DFT results

Q: What does DFT (r2SCAN) give for Li3P (Fm-3m)?
A: The V/N is 13.1 Å3/atom.
Experiment gives Li3P (P63/mmc) a volume of 14.63 Å³/atom (167 K, diffraction).

Task: estimate the G0W0@r2SCAN, before the exciton result for Mg3TeO6 (R-3).
Answer: computed Eg (G0W0, no excitonic correction) 6.34 eV